Q: What does r2SCAN+U+rVV10 give for KCrBr3 (Cc)?
A: The net moment is 0.0 μB per atom.

Q: What does r2SCAN give for Bi3 F12 Sb1 (Pm, No. 6)?
A: The calculated band gap is 5.2 eV.

Task: estimate the HSE06 result for CrO3 (Ama2).
Answer: calculated least direct gap 4.04 eV and density 2.32 g/cm³
Measurements on CrO3 (orthorhombic, Ama2) find a density of 2.81 g/cm³.

Q: What does r2SCANh give for Cs2Hf4O9 (P21/m)?
A: The volume is 18 Å³ per atom.

Task: estimate the r2SCAN result for B2 C1 Ce1 Fe2 (I4/mmm, No. 139) (without spin polarization).
Answer: bulk modulus 215 GPa

Task: estimate the PBE result for B4 Ni1 Sc1 (Cmmm, No. 65).
Answer: volume 9 Å³ per atom
Experiment gives B4 Ni1 Sc1 (Pbam) a volume of 8.84 Å³/atom (diffraction).

Q: What does r2SCAN give for Ag2 F3 (Pnma, No. 62)?
A: The net moment is 0.0 μB per atom.

Q: What does r2SCAN give for Co1 H7 K2 (Cm, No. 8) (without spin polarization)?
A: The density is 2.02 g/cm³ and the cohesive energy is 2.48 eV/atom.